Computed values

Ga₉NAs₈ [P31m], +1.6% (101̄0) biaxial strain / r2SCAN+rVV10 / volume per atom 21.5 Å³ per atom
NbCd₃ [Pm3̄m] / rVV10 / volume per atom 20.0 Å³ per atom [expt.: volume = 18.72 Å³/atom (diffraction)]
BaRh₂Sn [R3̄m], -1.5% [0001] uniaxial strain / r2SCAN+SOC / mean density of states in a window of roughly ±0.2 eV centred on E_F 0.678 states/eV per atom / average Fermi velocity 4.477 10⁵ m/s / ΔE vs. the undeformed cell 1.560 meV atom⁻¹ / axial stress under uniaxial loading (tensile positive) -1.297 GPa
AgAlSiSe₄ [I4̄] / GGA-PBEsol / ΔE_f -0.50 eV per atom
HfNbO4 [I-4m2] / SCAN / volume per atom 13.7 Å³ per atom
ordered In₀.₅Al₁.₅Ru [P4/mmm] / GGA-PBEsol / lowest Γ-point phonon frequency excluding acoustic modes (imaginary reported as negative) 78.40 1/cm
Ca₂LaNbO₆ [R3], pressurized to 8 GPa / RS-DDH / computed band gap E_g 6.02 eV
Na₂AgInSe₂ [P6̄m2], in the unit cell of Na₂AgAuSe₂ / r²SCAN / nearest-neighbor distance averaged over all atoms 2.769 Å / mean distance between the indium site and the 3 closest atoms 2.571 Å
diniobium carbide [P3̄m1], (101̄0) biaxial strain, ε_∥ = +2.4%, ε_⊥ = 0 / AM05 / mean density of states in a window of roughly ±0.2 eV centred on E_F 0.494 states/eV per atom / average Fermi velocity 2.781 10⁵ m/s / ΔE vs. the undeformed cell 25.61 meV atom⁻¹ / mean in-plane stress (negative in compression) 11.77 GPa
RbC [P6̄2m] / evGW0@PBEsol / computed band gap E_g 5.82 eV
MgSe₂ [R3̄m], (0001) biaxial strain, ε_∥ = +3.6%, ε_⊥ = 0 / r²SCAN (remark: without LO-TO splitting) / top zone-centre optical mode 272 1/cm
ZrTaSnSe₆ [P3m1] / r2SCAN+D3(BJ) / computed band gap E_g 0.00 eV